Formula	Space group	Case	Functional	Remark	Result	experiment
InAlBi<sub>2</sub>	P-4m2, tetragonal	+1.6% equibiaxial strain in (001)	PBE	-	lattice strain perpendicular to the (001) planes -1.706 %	-
Sn<sub>2</sub>ZrTiO<sub>6</sub>	P4mm, tetragonal	-	PBE	-	computed band-gap energy 1.65 eV	-
wurtzite CdTe	-	-	LDA	-	mean atomic volume 32.6 A^3/atom	CdTe (F-43m): volume = 34.01 Å³/atom (diffraction)
Sn<sub>4</sub>GeSi<sub>7</sub>	Pm, monoclinic	-	PET-OMAD-S (machine-learned potential)	-	mean atomic volume 24.5 A^3/atom	-
LiLaRu2O6	P4/mmm	-	SevenNet-l3i5 (machine-learned potential)	-	elastic constant C<sub>44</sub> 13.96 GPa; Poisson's ratio (Voigt–Reuss–Hill average) 0.415; polycrystalline longitudinal sound velocity 5.903 km/s; v<sub>t</sub> (polycrystal) 2.254 km/s; Debye temperature from elastic constants 329.6 K	-
Sr<sub>3</sub>EuSi<sub>8</sub>	R32, rhombohedral	-	HSE06	-	net magnetic moment μ 0.58 Bohr magnetons per atom	-
CdHgBr<sub>4</sub>	P-4m2, tetragonal	+1.5% equibiaxial strain in (001)	HSE06@PBE	-	computed band-gap energy 2.74 eV	-
PbSiGe<sub>2</sub>	P-4m2, tetragonal	-	PBEsol	-	bulk modulus 57 GPa	-
Al<sub>7</sub>PAs<sub>6</sub>	Imm2, orthorhombic	+1% equibiaxial strain in (001)	PET-OMat-S (machine-learned potential)	-	strain-induced change in total energy 1.567 meV/atom; ⟨σ<sub>∥</sub>⟩ (tension positive) 1.070 GPa	-
SnSi<sub>7</sub>C<sub>8</sub>	R3m, rhombohedral	uniaxially strained by +2% along [11-20], zero transverse strain	PBE	-	mean nearest-neighbor separation 1.908 angstrom; distance from tin to the closest atom in its first coordination shell 2.066 angstrom; maximum distance from Sn to its first-shell neighbors 2.219 angstrom	-
K<sub>2</sub>Sr<sub>8</sub>Si<sub>3</sub>S<sub>5</sub>	Fmm2, orthorhombic	-	SevenNet-l3i5 (machine-learned potential)	without LO-TO splitting	highest optical phonon frequency at Γ 396 1/cm	-
ScGa<sub>2</sub>AlO<sub>6</sub>	Cm, monoclinic	-	PBEsol	doubtful	hole conductivity effective mass (directional harmonic mean) 3.550 m₀	-
Ba<sub>2</sub>MnSn<sub>2</sub>O<sub>7</sub>	P-42<sub>1</sub>m, tetragonal	-	r2SCAN	-	net magnetic moment μ 0.00 Bohr magnetons per atom	-
H<sub>2</sub>CdTiO<sub>4</sub>	Pm, monoclinic	-	MACE-MPA-0 (machine-learned potential)	-	mean atomic volume 10.0 A^3/atom	-
MnFePtPd	Pmmm, orthorhombic	at 5 gigapascals	PBEsol	-	cell parameter a 3.643 angstrom; lattice constant b 3.797 angstrom; c lattice constant 3.812 angstrom; ρ<sub>calc</sub> 12.98 g/cm^3; mean nearest-neighbor separation 2.631 angstrom; distance from iron to the closest atom in its first coordination shell 2.631 angstrom	-
D022 TaPd<sub>3</sub>	I4/mmm, tetragonal	-	PBE	-	heat of formation -0.48 eV/atom	formation enthalpy = -0.3742 eV/atom (direct synthesis calorimetry at 1473 K)